Simulation summary

an optimally tuned hybrid (PBE-based, with a spin-orbit correction) predicts that tetragonal Hg₂CdZnS₄ (space group #121) has a calculated difference between the minimum direct gap and the fundamental gap with the optimally tuned hybrid functional of 0.00 eV.
r2SCAN+rVV10 gives orthorhombic Cs₂Ag₂F₅ (space group #74) a magnetization M of 0.00 μB per atom.
HSE06 predicts that 2H-MoS₂ (space group #194) has a min[E_CB2(k) − E_CB1(k)] for k near the CBM (HSE06, up to 5 eV) of 0.00 eV.
r2SCAN gives orthorhombic HfOsSi (space group #46) an atomic volume of 15.6 Å^3/atom.
r2SCAN predicts that tetragonal ZnIn₂SnP₄ (space group #121) has an atomic volume of 24.2 Å^3/atom.
r2SCAN predicts that C-type Lu₂Si₂O₇ has a degree of cancellation of the positive thermal expansivity contribution by negative-γ phonon modes at T = 300 K (r2SCAN meta-GGA) of 34 % and an orientationally averaged coefficient of linear thermal expansion αL at 300 K from fully quasiharmonic r²SCAN calculations of 2.0 ×10⁻⁶ K⁻¹. Measurements on Lu2Si2O7 (C2/m) find a linear thermal expansion coefficient of 5.4 10⁻⁶/K (polycrystal, 295 to 1523 K, dilatometry up to 1250 °C).
r2SCAN predicts that NaCaYWO6 (space group P21) has a ρ of 5.64 g/cm^3, a formation energy with respect to competing phases of 6 meV per atom and an E_coh per atom of 6.21 eV per atom.
HSEsol gives Na4SnO3 (space group Cc) a magnetization M of 0.00 μB per atom.
r2SCAN predicts that triclinic BiTiO₄ (space group #2) has an atomic volume of 12.2 Å^3/atom.
Meep, on r2SCAN with the gap of HSE06 gives monoclinic Sn₂O₃ (space group #14) a polarization extinction ratio (PER) of the wire grid at 365 nm of 3.2 dB and a transmittance of the wire-grid polariser at a wavelength of 365 nm of 91 %.
r2SCAN predicts that cubic BaSc₂Se₄ (space group #227) has an enthalpy of formation of -1.93 eV per atom.
r2SCAN+D4 gives AuSbSe (space group Pca21) an atomic volume of 26.4 Å^3/atom.